First-principles data

| Formula | Symmetry | Case | Theory | Remark | Result | measured |
|---|---|---|---|---|---|---|
| Mg₃Ag | P6₃/mmc | - | EAM (force field) | - | volume 21 Å³ per atom | - |
| AlGa₃In₄N₈ | P3m1 | neutral antisite aluminum on the gallium sublattice (site 3 of 3), 48 atoms/cell | PBEsol+D3(BJ) | - | calculated widest gap near the Fermi level 0.300 eV; calculated gap between filled and empty levels 0.300 eV | - |
| 2H-tungsten disulfide | P6₃/mmc | two-dimensional crystal, thickness of 3 layers | rev-vdW-DF2 | - | hole mass (harmonic mean over directions) 0.788 m_e | - |
| (110)-oriented inverse Heusler RuMn₂Si surface | - | 8.1 Å thick layer | MACE-MPA-0 (machine-learned potential) | - | surface energy 2.0 J/m² | - |
| Mg4GaBi | R-3m | Al substituting for Mg (10-fold site), 1 in 16 | DFT (PBEsol) | - | substitution energy 0.6 eV | - |
| Sn₂Si₅C | P4̄2m | - | r2SCAN meta-GGA | - | density of states within about 0.4 eV of the Fermi level 0.220 states/eV per atom; highest zone-centre vibration of the computed cell 540.2 cm⁻¹ | - |
| gamma-gallium selenide | - | two-dimensional crystal, thickness of 4 layers | WC | - | calculated smallest direct gap 1.038 eV | GaSe (R3m): band gap 2.3 eV (film, doped, 3 layers, 77 K, Scanning tunnelling spectroscopy) |
| V2CP MAX phase | P63/mmc | (11-20) surface, 4.6 Å film | WC | - | density of states within about 0.2 eV of the Fermi level 0.811 states/eV per atom | - |
| niobium monosulfide | P6̄m2 | - | DFT (PBEsol) | - | energy of formation -1.1 eV per atom | - |
| NbTaY₂O₈ | C2 | - | PBE0@PBE | - | calculated widest gap near the Fermi level 6.367 eV; calculated gap between filled and empty levels 6.367 eV | - |
| Ga₄InAlN₆ | Cm | - | PBE+D3 | doubtful: it includes the strain energy of another functional's geometry | energy of formation -0.5 eV per atom | - |
| Sn6Ge8Si5C | Pm | - | DFT (PBEsol) | - | volume 24 Å³ per atom | - |
| LiPd₂Mn | Fm3̄m | neutral vacancy on the lithium sublattice, 32 atoms/cell | DFT (PBEsol) | - | mean outward shift of the defect site's first shell of neighbours -0.045 Å; largest shift of a host atom 0.045 Å | - |
| orthorhombic germanium selenide | - | two-dimensional crystal, thickness of 3 layers | revPBE | - | ionization potential 4.4 eV | GeSe (orthorhombic layered, Pnma): ionisation energy 5.48 eV (XPS) |
| PbCl2-type ThS2 | Pnma | (001) surface, 12.8 Å film | r²SCAN+D3(BJ) | - | electron affinity 3.4 eV | - |
| Hf₂P₃I₃ | Pm | two-dimensional crystal, layer number N = 1 | DFT (PBE) | doubtful: it includes the strain energy of another functional's geometry | energy of formation -0.4 eV per atom | - |
| B2AsSb | P3m1 | (11-20) surface, 3.6 Å film | LAK | doubtful: it includes the strain energy of another functional's geometry | surface energy 0.8 J/m² | - |
| tin monoxide | Pmn2₁ | - | CHGNet 0.3.0+D3(BJ) (machine-learned potential) | - | volume 19 Å³ per atom | SnO (P4/nmm): volume 17.48 Å³/atom (diffraction) |
| indium monosulfide | P6₃/mmc | two-dimensional crystal, thickness of 3 layers | DFT-LDA | - | ionization potential 6.1 eV | - |
| Hg3SSeTe | P3m1 | (11-20) surface, 4.5 Å film | DFT (PBE) | - | mean distance to the nearest neighbour 2.600 Å; distance between the film's outermost nuclei 3.103 Å; shortest distance between two atoms 2.501 Å | - |
| Ta4As3P | C2 | - | rSCAN | doubtful | calculated gap between filled and empty levels 0.237 eV | - |
| zinc-blende CuCl | F-43m | (110) surface, 16.8 Å film | PBE+D3 | doubtful: the cells may differ in a second way, such as a distortion that only some of them made, so their differences needn't come from the stated change | calculated band gap 1.4 eV | bulk CuCl (F-43m): band gap 3.4 eV (direct) |
| GaAl₂P₂As | P3m1 | neutral vacancy on the aluminum sublattice (next to 4 P), 24 atoms/cell | DFT (PBE) | doubtful: the moment doesn't fit the electron count, so bands are partly filled on this k-mesh | net spin moment of the cell 0.887 μB; largest spin moment on one atom 0.172 μB | - |
| GeBiTe2 | P2/m | (110) surface, 9.2 Å film | DFT (PBEsol) | - | work function 4.1 eV | - |
| HfZrO4 | P21/m | (010) surface, 3.6 Å film | HSE06@PBE | - | calculated smallest direct gap 5.650 eV | - |
| MoWSe₂Te₂ | P3m1 | neutral antisite selenium on the molybdenum sublattice, relative to the pure elements, supercell of 24 atoms | r2SCAN meta-GGA | doubtful: it includes the strain energy of another functional's geometry | defect formation energy 4.4 eV | - |
| (010)-oriented GeSi₂N₄ surface | P2₁/m | 7.4 Å thick layer | PBE0@PBE | - | electron affinity 4.0 eV | - |
| cobalt disilicide | - | (111) surface slab, t ≈ 12 Å, outermost Si atoms replaced with Cu | DFT (PBE) | - | work function 4.5 eV | - |
| Al4As3Sb | R3m | C substituting for As (site 2 of 3), 1 in 12 | MACE-MPA-0 (machine-learned potential) | - | substitution energy 2.1 eV | - |
| W₂GeSi₃ | P4mm | - | rev-vdW-DF2 | doubtful: it includes the strain energy of another functional's geometry | energy of formation -0.2 eV per atom | - |
| GeSb₂Se₂Te₂ | R3m | neutral antisite germanium on the selenium sublattice (next to 3 Sb), relative to the pure elements, supercell of 28 atoms | rev-vdW-DF2 | - | defect formation energy 0.8 eV | - |
| (110)-oriented SnPb₄MgS₆ surface | P2/m | 3.6 Å thick layer | HSE06 hybrid DFT | - | calculated smallest direct gap 1.487 eV | - |